Calculations on Zn₂Ge₂P₃Sb (space group C2, no. 5) (-3.6% strain along [010], no Poisson relaxation) with DD-r²SCANH yield a calculated smallest direct gap of 1.393 eV.

Calculations on α-zinc pyrovanadate ((001)-plane biaxial strain: +3%) with HSE06 yield a calculated smallest direct gap of 4.242 eV.

Calculations on AlSBr (space group P3m1, no. 156) with HSE06+D3(BJ) yield a calculated smallest direct gap of 4.911 eV.

With RS-DDH, we obtain for chalcostibite copper antimony disulfide a calculated smallest direct gap of 1.507 eV. Experimentally, it has a smallest direct gap of 1.45 eV (powder, diffuse reflectance).